Computed values

According to r2SCAN+rVV10, LiNbN2 (space group P6_3/mmc, #194) has a volume of 11 Å³ per atom. At the r2SCAN+U level, Mn2O3 (space group C2/c) shows a volume of 10 Å³ per atom. Experiment gives Mn2O3 (Ia-3) a volume of 10.44 Å³/atom (diffraction). At the r2SCAN+rVV10 level, CaNi2Ge2 (space group I4/mmm, #139) shows a volume of 16 Å³ per atom. At the r2SCAN level, EuTaO2N (space group Pmma, #51) shows a volume of 13 Å³ per atom. At the r2SCAN level, BaPtHg (space group Pnma) shows a volume of 27 Å³ per atom. According to r2SCAN, SrCa2WO6 (space group P2_1, #4) has a volume of 13 Å³ per atom. According to r2SCAN, TlCdHfF7 (space group Cmcm) has a volume of 16 Å³ per atom. According to r2SCAN, GdAl2 (space group Fd-3m, #227) has a volume of 20 Å³ per atom. At the r2SCAN level, Mn2AsP (space group Pmmn) shows a volume of 16 Å³ per atom. At the PBE level, KMgAlF6 (space group Imma, #74) shows a volume of 14 Å³ per atom. At the PBE level, Ag3O4 (space group P21/c) shows a volume of 14 Å³ per atom. When Ag3O4 (P21/c) is measured, the volume is 12.84 Å³/atom (diffraction). According to PBE, VPdIn (space group P63/mmc) has a volume of 17 Å³ per atom. According to r2SCAN, Co3FeGaSe6 (space group P6_3, #173) has a volume of 23 Å³ per atom. According to r2SCAN+rVV10, YHSe (space group P-6m2, #187) has a volume of 16 Å³ per atom. At the r2SCAN+rVV10 level, α-AgF2 (space group Pbca) shows a volume of 14 Å³ per atom. When it is measured, the volume is 13.80 Å³/atom (diffraction). According to r2SCAN+rVV10, magnesium indium selenide (MgIn2Se4) (space group P-42m, #111) has a volume of 28 Å³ per atom.